{"formula": "Ba2GdInSe5", "sg": "Cmc21", "xc": "BEEF-vdW", "lattice constant a [Å]": 4.356, "lattice constant b [Å]": 19.293, "lattice constant c [Å]": 13.581, "expt.": "a = 4.269, b = 18.79, c = 13.269 Å (153 K, diffraction, on the paper's own axes)"}